Computed values

Compound	Space group	System	Theory	Remark	Result	experimental value
Cu2CdGeS4	I-42m	-	r²SCAN	without LO-TO splitting	top optical phonon 374 cm⁻¹	Cu2CdGeS4 (Pmn21): highest zone-centre phonon 388 cm⁻¹ (powder, 295 K, micro-Raman)
CuRh2Hf	P4/mmm, #123	-	SCAN	-	density of states within about 0.2 eV of the Fermi level 0.871 states/eV per atom; mean Fermi velocity 2.877 10⁵ m/s	-
Ti3NbC4	Cmmm, #65	-	LDA	-	density of states within about 0.2 eV of the Fermi level 0.254 states/eV per atom	-
AuRb2Cl	Fm-3m, #225	fixed Cs2AuCl cell	HSE06	-	computed smallest direct gap 3.824 eV	-
Pd5ScP	P4/mmm, #123	-	HSE12s+SOC	-	volume 15 Å³ per atom	-
FeBa2O2F2	I4/mmm, #139	-	HSE06	-	energy of formation -2.9 eV per atom	-
AlCuCOCl4	P-1, #2	-0.5% strain applied along the [100] axis	rVV10	without LO-TO splitting	top optical phonon 2077 cm⁻¹	-
VTa2C	P63/mmc, #194	-	r²SCAN	without LO-TO splitting	top optical phonon 656 cm⁻¹	-
SbSO3F	P21/m	-	LDA	-	mean electron mass 1.19 electron masses	-
BeZnSi2Bi4	I-4, #82	-	GGA-PBEsol	-	volume 28 Å³ per atom	-
InAlBaO4	P63, #173	-	r²SCAN	-	density 4.830 g/cm³; mean distance to the nearest neighbour 1.948 Å; lattice constant a 5.448 Å; lattice constant c 9.178 Å; mean distance from Al to its 4 nearest neighbours 1.751 Å; mean distance from In to its 4 nearest neighbours 2.034 Å	-
Al2Ga3BAs6	P3m1, #156	-	HISS	-	computed band gap 1.1 eV	-